| Compound | Space group | Method | Volume [Å^3/atom] | lab value |
|---|---|---|---|---|
| Nb$_3$TaC$_2$N$_2$ | I4/mmm | DFT (r2SCAN) | 11.0 | - |
| Cd3SeTe2 | Imm2 | SevenNet-l3i5 (machine-learned potential) | 34.2 | - |
| alumina | R$\bar{3}$ | DFT (PBEsol) | 9.0 | Al2O3 (R-3c): volume 8.49 Å³/atom (298 K, diffraction) |
| Zn$_4$S$_3$O | P$\bar{4}$3m | DFT (PBE) | 17.9 | - |